Simulation summary

Si3C (P-3m1, no. 164), +2% uniaxial strain along [11-20] by HSE12s (remark: without LO-TO splitting) → top zone-centre optical mode 785 cm⁻¹
InB4As2P3 (R3m, no. 160) by TASK → near-Fermi-level density of states (DOS, window half-width ≈ 0.2 eV) 0.157 states/eV per atom
K2NiF4-type Ca2SiO4 (I4/mmm), +1.6% uniaxial strain along [110] by GGA-PBEsol → E(ε) − E(0) 2.336 meV atom⁻¹, uniaxial tensile stress (negative in compression) 4.380 GPa
ScAuTe2 (R-3m, no. 166) by GGA-PBEsol → Voigt–Reuss–Hill shear modulus 9.55 GPa, Hill-averaged Young's modulus 26.62 GPa, single-crystal elastic constant C11 41.69 GPa, single-crystal elastic constant C12 21.58 GPa, single-crystal elastic constant C13 43.01 GPa, single-crystal elastic constant C33 182.3 GPa
ScNiAs (F-43m, no. 216) by GGA-PBEsol → V/N 15.9 Å³ per atom
Au4S4IBr3 (P1, no. 1) by rVV10 (remark: doubtful: the gap is so narrow that the bands may be inverted) → CBM effective mass 0.47 m_e
Ag2HfP2 (P-3m1, no. 164) by GGA-PBEsol (remark: without LO-TO splitting) → top zone-centre optical mode 297 cm⁻¹
KHg2InSe4 (I222, no. 23) by GGA-PBEsol → softest optical mode frequency at q = 0 (negative if unstable) 34.34 cm⁻¹, average high-frequency dielectric constant 7.013, polarization-averaged long-wavelength refractive index 2.648
Ru3IrGeSi3 (R3, no. 146) by r²SCAN → D_calc 10.04 g/cm^3, avg. NN distance r_NN 2.398 Å, lattice parameter along the a axis 6.697 Å, c-axis lattice parameter 8.338 Å, average of the 13 shortest interatomic distances from the Ru site 2.725 Å
cubic CsGeBr3 by r²SCAN → V/N 34.1 Å³ per atom
open-framework Si (Si24) (Cmcm), -0.5% biaxial strain in the (010) plane by SCAN+rVV10 → calculated smallest direct gap 0.772 eV [measured: unstrained Si (Cmcm): smallest direct gap = 1.51 eV (single crystal, optical absorption)]
Cs4Au2SbP (Amm2) by rMS-RPBEl → V/N 42.5 Å³ per atom
InGa2N2As (Imm2, no. 44) by r²SCAN → near-Fermi-level density of states (DOS, window half-width ≈ 0.2 eV) 0.171 states/eV per atom
Ba2TiTaO6 (Fm-3m) by MACE-MPA-0 (machine-learned potential) → softest optical mode frequency at q = 0 (negative if unstable) 117.0 cm⁻¹
NaCrTiS4 (Cm, no. 8), at 2.5 GPa by PBEsol+DMFT → calculated energy band gap 0.99 eV
Hf2TiS2Se4 (P3m1), -4.5% biaxial strain in the (0001) plane by LDA → calculated energy band gap 0.00 eV